DFT results

## anatase HfO2 (I41/amd)
DFT (PBE) results
V/N: 14.1 Å^3/atom
measured: HfO2 (P21/c): volume = 11.53 Å³/atom (diffraction)

## monoclinic AlGaNP (Pm), (3+3) SL
DFT (PBE) results
V/N: 15.7 Å^3/atom